DFT results

We ran DFT-r2SCAN on V$_4$Ga$_2$N (space group I4$_1$/amd, No. 141) and found that its modulus of elasticity in shear is 90 GPa and its modulus of elasticity in tension is 227 GPa.
When a (110)-oriented Mg$_8$Zr surface (space group I4/mmm, No. 139) is calculated with RPBE (remark: on (110), nearest to Mg), the dissociative adsorption barrier of gas-phase H$_2$ (RPBE) is 0.827 eV and the DFT-RPBE transition state energy for dissociative chemisorption of H$_2$ is 0.83 eV.
We ran DFT-HSE06 on Ag$_4$Cu$_8$PtP$_3$S$_{16}$ (space group P1, No. 1) and found that its calculated bandgap energy is 0.44 eV.
We ran DFT-r2SCAN on NaV3O8 (space group P21/m) and found that its ΔH$_f$ is -2.52 eV/atom.
When a (001)-oriented Pd$_2$PtBi surface (space group Pmma, No. 51) is calculated with DFT-r2SCAN, the surface energy is 0.93 J m⁻².
When a (01$\bar{1}$2)-oriented Hg$_2$In$_2$S surface (space group R$\bar{3}$m, No. 166) is calculated with r2SCAN+rVV10, the work function Φ is 4.07 eV.
We ran DFT-HSE06 on Hg$_3$In$_2$Se$_6$ (space group R3, No. 146) and found that its lowest antisite pair formation energy is -0.01 eV.
When CuIn$_2$PSe$_2$ (space group I$\bar{4}$m2, No. 119) is calculated with r2SCANh, the calculated smallest direct band-gap energy E$_g$,dir is 0.72 eV, the bandgap calculated with spin–orbit coupling (SOC) is 0.68 eV, the density is 5.37 g/cm^3 and the energy relative to competing phases is 3 meV atom⁻¹.
We ran r2SCAN+rVV10 on CsK$_2$ (space group Fd$\bar{3}$m, No. 227) and found that its total magnetic moment per atom is 0.00 μ_B/atom.
When SVPO (Ag$_2$VO$_2$(PO$_4$)) (space group C2/m, No. 12) is calculated with DFT-HSE06 (remark: without LO-TO splitting), the highest Γ-point phonon frequency is 1088 cm-1.
When the (110) surface of B2 TiCo (space group Pm-3m) is calculated with the study of adsorption in BEEF-vdW (on RPBE's structures), the BEEF-vdW ensemble spread in ΔE$_{ads}$(COOH) is 0.24 eV, the BEEF-vdW error estimate for the adsorption energy of COOH relative to that of HCOO is 0.22 eV and the BEEF-vdW ensemble spread in ΔE$_{ads}$(HCOO) is 0.33 eV.
We ran r2SCAN+U+rVV10 on Li$_4$Mo$_3$O$_8$ (space group C2, No. 5) and found that its V/N is 10.6 Å^3/atom.
When NbReSi (space group Ima2, No. 46) is calculated with DFT-r2SCAN, the modulus of elasticity in shear is 114 GPa and the modulus of elasticity in tension is 299 GPa.
When K$_2$NaAlAs$_2$ (space group Ibam, No. 72) is calculated with DFT-r2SCAN, the density is 2.84 g/cm^3, the energy relative to competing phases is -62 meV atom⁻¹ and the atomization energy per atom is 2.75 eV/atom. Experimentally, it has a density of 2.85 g/cm³ (orthorhombic, X-ray density).
We ran DFT-r2SCAN on Sr$_3$SnCl$_8$ (space group I4/mmm, No. 139) and found that its ΔH$_f$ is -2.41 eV/atom.
We ran r2SCAN+rVV10 on GaSiSe$_3$ (space group R$\bar{3}$, No. 148) and found that its compression modulus is 37 GPa.
When a (100)-oriented NaZnGe surface (space group P2$_1$/c, No. 14) is calculated with DFT-r2SCAN, the work function Φ is 3.14 eV.
When K$_2$FeF$_5$ (space group Pnma, No. 62) is calculated with r2SCAN+U, the total magnetic moment per atom is 0.00 μ_B/atom.
When BaCoSi$_2$ (space group Pmmn, No. 59) is calculated with DFT-r2SCAN, the lowest antisite pair formation energy is 1.90 eV.
We ran DFT-r2SCAN on L21 Co$_2$FeSi and found that its ΔH$_f$ is -0.42 eV/atom. Measurements on Co2FeSi (Fm-3m) find a formation enthalpy of -154 kJ/mol (powder, 298 K, high-temperature direct synthesis calorimetry).
We ran DFT-r2SCAN on Nb$_5$Ge (space group Cmmm, No. 65) (species: Se) and found that its energy given off on taking up solid Se is 1.86 eV per Se atom and its mass of Se taken up in step 1 relative to initial sample mass is 22.1 %.
We ran r2SCAN+rVV10 on CdZn$_4$Se$_4$S (space group Imm2, No. 44) and found that its V/N is 22.9 Å^3/atom.
When potassium on the barium site in Ba$_4$GeSiS$_8$ (space group Pmc2$_1$, No. 26) is calculated with r2SCAN+rVV10, against HSE06's band edges, the depth of the defect's deepest level from the nearer band edge is 0.71 eV, the acceptor level above the VBM is 0.71 eV and the classical capture barrier is 1.66 eV.
We ran the study of doping limits (r2SCAN, against HSE06's band edges) on wurtzite-derived zinc antimony nitride and found that its n-type Fermi-level limit below E$_C$ is -0.85 eV and its p-type doping limit relative to the valence band maximum is 1.04 eV.
When CaCdSe2 (space group P-4m2) is calculated with DFT-HSE06, the calculated smallest direct band-gap energy E$_g$,dir is 2.65 eV.
When wolframite-type manganese(II) molybdate is calculated with DFT-HSE06, the calculated bandgap energy is 2.25 eV.
We ran DD-RSH-CAM with spin-orbit coupling on cubic ZrO2 (space group Fm-3m) and found that its calculated bandgap energy is 5.82 eV. In the lab, it shows a band gap of 5.8 eV (cubic fluorite, indirect).
When stannite AZTS is calculated with the study of doping limits (r2SCAN, against HSE06's band edges), the n-type Fermi-level limit below E$_C$ is 0.22 eV and the p-type doping limit relative to the valence band maximum is 0.07 eV.
We ran r2SCAN+rVV10 on the (01-11) surface of CdSn2Te3 (space group P-3m1) and found that its surface energy is 0.40 J m⁻².
When Ba$_3$Mo$_2$O$_7$ (space group I4/mmm, No. 139) is calculated with DFT-r2SCAN, the compression modulus is 133 GPa.
When the (001) surface of Ti2ZnN (space group Cmcm) is calculated with r2SCAN+rVV10, the work function Φ is 3.94 eV.
When Na on Zn's site in Zn4V2O9 (space group P21) is calculated with the study of a defect (r2SCAN, along one configuration coordinate), the FWHM of the defect emission band at 300 K is 0.59 eV and the Huang–Rhys parameter S of the defect center is 24.5.